With DFT-r2SCAN, we obtain for BaOs₄Sb₁₂ (space group Im-3) a total magnetic moment per atom of 0.00 μB per atom.
Calculations on Mn₄Co₃ (space group I4/mmm) (double counting: fixed, bands: r2scan, kelvin: 600) with r2SCAN+DMFT at 600 K with a fixed double counting yield a resistivity change with the assumed scattering rate scaled by 0.1 of 3 %, a S²σ (paramagnetic, DMFT, T = 600 K) of 0.4 μW/(cm K²) and a paramagnetic DMFT electronic thermal conductivity at 600 K of 13.0 W/mK.
With DFT-r2SCAN, we obtain for Mg₄AgZn(110) (space group I422) a surface energy γ of 0.85 J/m2.
With DFT-r2SCAN, we obtain for HgTeO₃ (space group P-1) a formation energy of -0.82 eV per atom. Measurements on HgTeO3 (phase not stated) find a formation enthalpy of -441.62 kJ/mol.
With DFT-r2SCAN, we obtain for GaAl4Sb5 (space group Imm2) a r2SCAN λep at a hole doping of 0.1 h⁺/atom of 0.36, a r2SCAN ωln for hole doping of 0.1 per atom of 14.4 meV, a r2SCAN superconducting transition temperature from anisotropic theory with 0.1 holes per atom of 0.2 K and a superconducting critical temperature Tc at a hole concentration of 0.1 per atom in r2SCAN of 0.2 K.
Calculations on Sn₃Se₃S (space group P2₁/m) with r2SCAN+rVV10 yield a density of 5.66 g/cc, a formation energy with respect to competing phases of 34 meV atom⁻¹, a cohesive energy per atom of 3.53 eV per atom and a density of states at the Fermi energy of 0.02 per eV per atom.
Calculations on Na₄FeO₄ (space group P-1) with r2SCAN+U yield a density of 2.96 g/cc and a formation energy with respect to competing phases of -12 meV atom⁻¹.
Calculations on Li₄Ni₃Mn(PO₄)₄ (space group Pm) with r2SCAN+U (remark: without LO-TO splitting) yield a top zone-centre optical mode of 1137 cm-1.
Calculations on Bi2Sb2Te3Se3 (space group R3m) with Boltzmann equation in r2SCAN+rVV10 yield a relative coherence contribution to the lattice thermal conductivity at 300 K (BTE, r2SCAN) of 14.00 %, a mean phonon Γ/ω at 300 K (r2SCAN BTE) of 3.70 % and an average lattice thermal conductivity at 300 K from the Boltzmann transport equation with r2SCAN of 1.45 W/mK.
Calculations on Magnéli phase V₄O₇ with r2SCANh yield a maximum magnetic moment on an individual atom of 1.44 Bohr magnetons, a saturation magnetic polarisation Js of 0.63 T and a ferromagnetic stabilization energy relative to the lowest competing magnetic order of 2 meV per magnetic atom.
Calculations on B1 ScS (compare: structure) with RPBE yield a RPBE equilibrium volume of 18.27 A^3/atom and a RPBE formation energy of -1.759 eV per atom. As measured, it has a volume of 17.23 Å³/atom (diffraction) and a formation enthalpy of -413 kJ/mol (powder, 298 K, mass-loss Knudsen effusion).
With DFT-r2SCAN, we obtain for Ca13Pr2 (space group P-1) a bulk modulus B of 19 GPa.
Calculations on Li₂TiO₃ (space group C2/m) with DFT-HSE06 yield a theoretical minimum direct energy gap of 4.88 eV, a density of 3.46 g/cc and a formation energy with respect to competing phases of -49 meV atom⁻¹. Experiment gives Li2TiO3 (C2/c) a density of 3.43 g/cm³.
Calculations on ScHf5N3 (space group C2/m) with DFT-r2SCAN yield a total magnetic moment per atom of 0.00 μB per atom.
Calculations on VWB₂ (space group Amm2) with DFT-r2SCAN yield a mean atomic volume of 9.7 A^3/atom.
Calculations on Ti₂ZnN (space group Cmcm) with DFT-r2SCAN yield a phonon-limited resistivity at 300 K along the most conductive direction (r2SCAN, with any spin-orbit correction) of 38.21 micro-ohm cm.
Calculations on Ag₂HgSnTe₃S (space group Cm) with r2SCAN+rVV10, averaged at 300 K yield an average effective mass of holes of 0.48 m₀.
Calculations on YNiAl₂ (space group Cmcm) with DFT-r2SCAN yield a mean atomic volume of 17.7 A^3/atom.
Calculations on Ba₄Bi₂O (space group I4mm) with DFT-r2SCAN yield a theoretical energy band gap of 0.93 eV.
With r2SCAN+rVV10, we obtain for Li₂HgBi (space group Fm-3m) a total magnetic moment per atom of 0.00 μB per atom.
Calculations on WC-type ZrSe (space group P-6m2) with DFT-PBEsol yield a bulk modulus B of 132 GPa.
With r2SCAN, from the Fermi surface, we obtain for L12 Cu₃Ag an average unscreened plasma frequency of 8.52 eV.
Calculations on Tc₅Si₃ (space group I4/mcm) with DFT-r2SCAN yield a charge-current spin polarization Pj (majority spin positive) of 0.00 %, a smallest unscreened plasma frequency for any polarisation direction of 2.47 eV, a maximum directional plasma frequency ωp,max of 3.67 eV, a ρλ of 14.5 10⁻¹⁶ Ω m², a minimum ρλ over the transport axes of 10.3 10⁻¹⁶ Ω m² and a resistivity times electron mean free path along the axis where the product is largest of 18.4 10⁻¹⁶ Ω m².
With DFT-r2SCAN, we obtain for antiperovskite Ca₃SnO a density of 3.79 g/cc, a formation energy with respect to competing phases of -60 meV atom⁻¹ and a cohesive energy per atom of 4.28 eV per atom.